DFT results

r²SCAN+rVV10 gives Cs2PtSe12 (#198) a total magnetic moment per atom of 0.00 μ_B/atom.
r²SCAN+rVV10 predicts that PdS2 (#15) has a ρ of 5.27 g/cc, a ΔE vs. competing phases of 23 meV/atom and a cohesive energy Ec of 3.85 eV atom⁻¹. In experiments on PdS2 (phase not stated), the density is 4.92 g/cm³ (phase prepared at 63 kbar, 1450 C, pycnometry).
r²SCAN+rVV10 gives ThRu3C (Pm-3m) a compression modulus of 242 GPa.
r²SCAN+rVV10 gives C12H11BNF3 (#1) a calculated smallest valence-to-conduction band separation at the same k-point of 1.92 eV.
r²SCAN+rVV10 gives Pd2HfS6 (#164) a total magnetic moment per atom of 0.00 μ_B/atom.
r2SCAN gives LiLu2AgMg8S12 (F222) a total magnetic moment per atom of 0.00 μ_B/atom.
r²SCAN+rVV10 predicts that the (10-17) facet of rhombohedral BiI3 has a surface energy of 0.19 J/m^2.
r²SCAN+D4 gives the (0001) facet of Ga5Bi2 (#166) an electron work function of 4.06 eV.
r²SCAN+rVV10 gives the (11-26) facet of NbTeI (#160) (remark: may be polar) a surface energy of 0.42 J/m^2.
HSE06 predicts that B2O3 (#41) has an average volume per atom of 7.3 A^3/atom. Measurements on B2O3 (P3121) find a volume of 9.05 Å³/atom (diffraction).
HSE06 predicts that AgScSeS (#160) has a calculated smallest valence-to-conduction band separation at the same k-point of 2.65 eV.
r2SCAN gives Li5Ag4Sb3 (#156) a total magnetic moment per atom of 0.00 μ_B/atom.
HSE06 predicts that GdYCu2O4 (#166) (temperature: 300) (remark: without scattering by spins) has a lattice contribution to the thermal conductivity at 300 K, maximum over all directions (Boltzmann transport, HSE06) of 32.03 W/(m K), an average isotopically pure lattice thermal conductivity at 300 K (BTE, HSE06) of 22.46 W/(m K), an a-axis lattice thermal conductivity at 300 K (BTE, HSE06) of 17.11 W/(m K), a κ_lat along the b axis at 300 K from the phonon Boltzmann equation in HSE06 of 17.11 W/(m K) and a HSE06 lattice thermal conductivity κ_lat in the c direction at 300 K from the phonon Boltzmann equation of 32.03 W/(m K).
r2SCAN predicts that CoRuSi2 (#123) (remark: the magnetic order is undecided) has a total magnetic moment per atom of 0.25 μ_B/atom.
Boltzmann equation in the hybrid HSE06, with Sr's mass set to 137 gives SrLaBiTe (#123) (temperature: 300, mass of: Sr, mass: 137.0) a proportion of lattice thermal conductivity due to interband phonon tunnelling at 300 K (Boltzmann transport, HSE06, modified mass for one element) of 0.83 %, a Γ_4ph/Γ_total of heat-carrying modes (300 K, BTE, HSE06, modified mass for one element) of 16.6 %, a median mean free path for heat conduction at 300 K from the phonon Boltzmann equation with HSE06 and a modified mass for one element of 32.5 nm, an a-axis phonon thermal conductivity κph at T = 300 K from HSE06 Boltzmann transport with one element's mass artificially changed of 8.22 W/(m K), a κph,b (300 K, HSE06 BTE, modified mass for one atomic species) of 8.22 W/(m K) and a κ_lat,c (300 K, BTE, HSE06, mass substitution on one element) of 8.22 W/(m K).
r2SCAN gives Ba2LaHg2Zn (#123) an average volume per atom of 33.0 A^3/atom.